According to PBE+D3, the (001) surface of rutile SnO2 (P42/mnm) (4.8 Å film) has a calculated minimum vertical band gap of 0.516 eV. In the lab, SnO2 (P42/mnm) shows a band gap of 3.6 eV (n-type).

According to r2SCAN meta-GGA, a neutral arsenic monovacancy (next to 1 Al and 3 Ga) in Al2GaPAs2 (P3m1) (24-atom cell, from the pure elements) (remark: doubtful: it includes the strain energy of another functional's geometry) has an energy of formation of 3.64 eV.

According to PET-OMAD-S+D3(BJ) (machine-learned potential), a 2D form of BiSbTe3 (R3m) (1 layer) has a formation energy of -0.03 eV/atom.

At the DFT-LDA level, rhombohedral germanium selenide (11-20) (3.9 Å film) shows a calculated minimum vertical band gap of 0.953 eV. When bulk GeSe (Pnma) is measured, the smallest direct gap is 1.15 eV (single crystal, room-temperature absorption).

At the rev-vdW-DF2 level, a 2D form of BiSbSe3 (R3m) (1 layer) (remark: doubtful) shows a valence band maximum below the vacuum level of 5.84 eV.

According to DFT (PBE), NiZrSi2 (010) (Pmn2_1) (17.2 Å film) has a surface energy per unit area of 2.04 J/m^2.

According to r2SCAN meta-GGA, a (001) film of SrTe (about 13 Å thick, with Ca for the outermost Sr) has an EA of 2.85 eV.

At the r2SCAN+D4 level, Bi2Sb6SeS5Te6 (Pm) (remark: doubtful: it includes the strain energy of another functional's geometry) shows an energy of mixing ΔE_mix (reference states: BiSb3Se3Te3 and BiSb3S3Te3, both in space group R3m) of -0.293 meV/atom.

At the vdW-DF-C09 level, W2Zn2CaSr3O12 (P1) shows a formation energy of -2.90 eV/atom.

At the WC level, wurtzite gallium antimonide (remark: doubtful: it includes the strain energy of another functional's geometry) shows a formation energy of -0.12 eV/atom. When GaSb (F-43m) is measured, the formation enthalpy is -41.8 kJ/mol (298 K).

At the r2SCAN meta-GGA level, wurtzite AlP (P63mc) shows a calculated minimum vertical band gap of 2.852 eV. Experiment gives AlP (F-43m) a smallest direct gap of 3.56 eV (300 K).

At the r2SCAN meta-GGA level, MoWTaP3 (010) (Amm2) (8.1 Å film) (remark: doubtful: it includes the strain energy of another functional's geometry) shows a surface energy per unit area of 2.62 J/m^2.